DFT results

[r²SCANh] T2-MgAl2C2: calculated least direct gap = 3.97 eV, density = 3.00 g/cm³, energy above competing phases = -37 meV/atom
[HSE06] BaBe2N2 (I4/mcm): calculated least direct gap = 2.40 eV
[r²SCAN+U] tetragonal K2CaCoF6 (P4/mmm, no. 123): calculated least direct gap = 4.00 eV
[HSE06] orthorhombic Th2ZrO6 (Imm2, no. 44): calculated least direct gap = 5.53 eV, density = 9.00 g/cm³, energy above competing phases = 92 meV/atom
[HSE06] orthorhombic BaCdSiSe4 (Ama2, no. 40): calculated least direct gap = 3.05 eV
[HSE06] CsMnFe2Se4 (P2): calculated least direct gap = 2.54 eV
[HSE06] monoclinic BiGaO3 (Cm, no. 8): calculated least direct gap = 3.92 eV
[r²SCAN+U] calcite-type CrBO3: calculated least direct gap = 2.77 eV
[HSE06] LaPdBi (F-43m): calculated least direct gap = 0.85 eV
[r2SCAN] trigonal MnRe2O8 (P-3m1, no. 164): calculated least direct gap = 2.23 eV
[HSE06] Ba5Lu2Hf5O18 (P21): calculated least direct gap = 5.06 eV, density = 8.56 g/cm³, energy above competing phases = 43 meV/atom
[HSE06] monoclinic Be2BrF3 (P21, no. 4): calculated least direct gap = 7.08 eV
[HSE06] monoclinic RbBiO2 (C2/c, no. 15): calculated least direct gap = 3.18 eV, density = 6.14 g/cm³
[HSE06] rhombohedral SrNb2V2O11 (R-3m, no. 166): calculated least direct gap = 3.58 eV [experiment: SrNb2V2O11 (Cm): band gap 2.01 eV (powder, UV-vis diffuse reflectance)]
[HSE06] IBr (Cmcm): calculated least direct gap = 2.28 eV
[HSE06] Ruddlesden-Popper Ba2PbO4: calculated least direct gap = 3.28 eV, density = 7.37 g/cm³, energy above competing phases = -25 meV/atom [experiment: density 7.34 g/cm³ (tetragonal)]
[HSE06] orthorhombic CsBaBi (Pnma, no. 62): calculated least direct gap = 1.35 eV
[HSE06] rhombohedral ScAlCO (R-3m, no. 166): calculated least direct gap = 2.43 eV
[r²SCAN+U] orthorhombic CoO (Cmc21, no. 36): calculated least direct gap = 1.46 eV
[r2SCAN] rhombohedral Li2SrCa2O4 (R3m, no. 160): calculated least direct gap = 4.64 eV
[HSE06] trigonal Mg(BrO3)2 (P-3, no. 147): calculated least direct gap = 5.80 eV
[PBE] CrMoCl6 (Fdd2): calculated least direct gap = 1.03 eV
[HSE06] orthorhombic Rb2KAgO2 (Ibam, no. 72): calculated least direct gap = 3.02 eV
[HSE06] rhombohedral double perovskite Ba2BiSbO6: calculated least direct gap = 4.03 eV, density = 7.46 g/cm³